Calculated properties

compound, symmetry, system, functional, computed bandgap energy [eV], experiment
NbMoRh6, P-6m2, -, PBEsol, 0.00, -
NbZrSi2O8, I-4m2, -, LAK, 0.00, -
β-silver aluminum oxide, -, +2.4% biaxial strain in the (010) plane, WC, 0.76, "AgAlO2 (Pna21): optical gap 2.8 eV (give or take 0.1, at an unstated temperature, by diffuse reflectance, on a powder)"
As1 Fe1 Ga1 Mn1, "P21, No. 4", +0.75% biaxial strain in the (010) plane, PBE, 0.00, -